Computed values

* MgRuIrAl (space group F-43m): TM E_form -0.4 eV per atom
* As2 Br1 H1 Sr4 (space group R-3m): LDA (remark: doubtful) electron effective mass 0.68 m₀
* Au3 Cu4 In1 Sn4 (space group I-42m): LAK near-Fermi-level density of states (DOS, window half-width ≈ 0.4 eV) 0.326 states/eV per atom
* Mo1 N3 Ta1 W1 (space group R3): PBEsol electron-phonon resistivity at 300 K 25 μΩ cm
* Sr2Fe2OS2H2 (space group I4/mmm), on the lattice of Sr2Fe2OS2F2: r²SCAN mean nearest-neighbor separation 2.350 Å, average nearest-neighbor distance at the 4-coordinate H site 2.469 Å
* Ag1 Al3 As2 Te2 (space group P-4m2), +1.6% biaxial strain parallel to (100): HSE06 calculated lowest direct band-gap energy E_dir 1.522 eV
* As1 Mg2 N3 (space group Cmc2_1): PET-OMat-S (machine-learned potential) bulk modulus K 126 GPa
* Al2 Cu2 S3 Se1 (space group C2), -1% [010] uniaxial strain: PBEsol (remark: without LO-TO splitting) highest-frequency Γ mode without LO–TO splitting 432 1/cm
* In2 S2 Te1 (space group I4_1md): PBEsol cell volume per atom 31 Å³/atom
* wurtzite cadmium selenide (space group P6_3mc), -1.5% biaxial strain parallel to (0001): optB86b-vdW cell volume per atom 29 Å³/atom [measured: unstrained CdSe (P63mc): volume = 28.05 Å³/atom (diffraction)]
* Sb2 Se2 Te1 (space group R-3m): rev-vdW-DF2 cell volume per atom 29 Å³/atom [measured: Sb2 Se2 Te1 (R3m): volume = 28.79 Å³/atom (diffraction)]
* TiIrCoAl (space group F-43m): PBEsol bulk modulus K 219 GPa
* Cd6 S2 Se1 Te3 (space group Cm): HSE06 (remark: doubtful: it includes the strain energy of another functional's geometry) energy relative to the composition-weighted average of Cd3STe2 and Cd3SSe2 in their P3m1 forms 4.737 meV per atom
* Ag1 As1 O4 Zn1 (space group I-4), +1.5% biaxial strain parallel to (001): MACE-MPA-0 (machine-learned potential) energy difference ΔE with respect to the unstrained lattice 1.588 meV per atom, average of the two in-plane principal stresses (tension taken as positive) 1.068 GPa
* PdPt3Ni4Ge2Si2 (space group I4mm): MACE-MPA-0 (machine-learned potential) transverse acoustic velocity vT in polycrystalline form 1.747 km/s, Debye temperature from elastic wave velocities 248.2 K
* Au1 Rb1 S1 (space group Cmcm), lattice fixed to that of KAuS: PBEsol (remark: without LO-TO splitting) highest-frequency Γ mode without LO–TO splitting 342 1/cm